First-principles data

- Ge3S5Se [Cm, No. 8], +2% biaxial strain in the (001) plane: r2SCAN+rVV10 energy relative to the unstrained structure 4.259 meV per atom, mean biaxial stress (tension positive) 1.599 GPa
- vanadium titanium molybdenum silicide V2TiMoSi4 [Pm, No. 6]: r²SCAN atomic volume 13.7 Å3/atom
- strontium aluminum oxide Sr3Al2O6 [I4/mmm, No. 139]: GGA-PBEsol atomic volume 12.8 Å3/atom
- lithium ruthenium fluoride LiRuF6 [P312, No. 149], +2.4% biaxial strain in the (0001) plane, other dimensions held: r²SCAN net magnetization 0.38 Bohr magnetons per atom
- LaFeF6 [Fm-3m]: PBEsol+DMFT maximum dynamically screened moment of a d shell in the paramagnetic state 4.810 μ_B, max. instantaneous d moment 4.827 μ_B
- lithium indium sulfide LiInS2 [R-3m, No. 166]: MACE-MPA-0+D3(BJ) (machine-learned potential) atomic volume 18.1 Å3/atom; vs lab value: LiInS2 (Pna21): volume = 22.43 Å³/atom (diffraction)
- CsCl-type KH [Pm-3m, No. 221], -1.2% biaxial strain in the (001) plane: PBE0 (remark: without LO-TO splitting) highest phonon wavenumber at q = 0 (without LO–TO splitting) 423 cm^-1
- tin silicide SnSi3 [P3m1, No. 156]: evGW@r2SCAN calculated direct gap E_g,dir 0.850 eV
- hafnium molybdenum tin sulfide HfMoSn2S8 [C2/m, No. 12]: r²SCAN theoretical density 4.600 g cm⁻³, avg. NN distance r_NN 2.485 angstrom, a-axis lattice constant 12.62 angstrom, cell parameter along the b axis 7.418 angstrom, length of lattice vector c 7.089 angstrom, conventional unit cell angle β 123.3 degrees
- strontium palladium oxide SrPdO3 [P6_322, No. 182]: GGA-PBEsol mean electronic dielectric constant ε_∞ 5.146, polarization-averaged long-wavelength refractive index 2.269
- In2SnGeSe4 [P2/m]: GGA-PBEsol atomic volume 24.2 Å3/atom
- LiBaOH [P4/nmm, No. 129]: MACE-MPA-0 (machine-learned potential) Hill shear modulus 26.30 GPa, Young's modulus (Voigt–Reuss–Hill average) 67.43 GPa, C11 82.25 GPa, C12 48.33 GPa, C13 21.72 GPa, C33 115.9 GPa
- Sn4S5 [I4/m], +2.4% biaxial strain in the (110) plane: optB88-vdW calculated energy gap 0.00 eV
- NaLi4NBr2 [R-3m, No. 166]: PBE0-1/3 C33 66.65 GPa, C44 23.49 GPa, ν_VRH 0.243, polycrystalline longitudinal sound velocity 4.734 km s⁻¹, aggregate shear-wave velocity V_S 2.759 km s⁻¹, Θ_D (elastic) 359.0 K
- potassium gold oxide KAuO2 [C2/m, No. 12]: GGA-PBEsol effective mass of electrons 0.85 m0
- indium platinum telluride InPt2Te3 [P-3m1, No. 164]: r²SCAN electrical resistivity at 300 K 20.6 μΩ-cm
- rubidium niobium fluoride Rb2NbF4 [I4/mmm, No. 139]: r2SCAN-L electronic DOS in a window of about ±0.2 eV centered on the Fermi energy 0.804 states/eV per atom
- hafnium lead germanide Hf4PbGe [I422, No. 97]: GGA-PBEsol electronic DOS in a window of about ±0.2 eV centered on the Fermi energy 0.408 states/eV per atom, Hill shear modulus 75.27 GPa, Young's modulus (Voigt–Reuss–Hill average) 188.8 GPa, C11 213.6 GPa, C12 86.42 GPa, C13 79.29 GPa
- GeAs [I4mm]: GGA-PBEsol (ρλ)_ab 7.737 10⁻¹⁶ Ω m², bulk resistivity × MFP, c direction 49.32 10⁻¹⁶ Ω m²
- rhombohedral LaAlO3 [R-3c, No. 167], -1.5% biaxial strain in the (0001) plane: SG4 static dielectric constant κ 26.3; vs lab value: unstrained LaAlO3 (rhombohedral perovskite, R-3c): static permittivity = 23 (298 K)
- tin platinum selenide SnPtSe4 [Imma, No. 74]: GGA-PBEsol Θ_D (elastic) 204.2 K
- Pd3Cu2AuIn6 [R-3]: GGA-PBEsol electronic DOS in a window of about ±0.4 eV centered on the Fermi energy 0.413 states/eV per atom, maximum zone-centre phonon frequency ω_max of the modelled cell 219.2 cm^-1, ΔE_mix vs. P-3m1 PdAuIn2 and P-3m1 PdCuIn2 8.292 meV per atom
- RuWCN [Pmn21]: OFR2 electronic DOS in a window of about ±0.2 eV centered on the Fermi energy 0.429 states/eV per atom
- CdSiGeO5 [C2/c, No. 15]: r²SCAN atomic volume 10.6 Å3/atom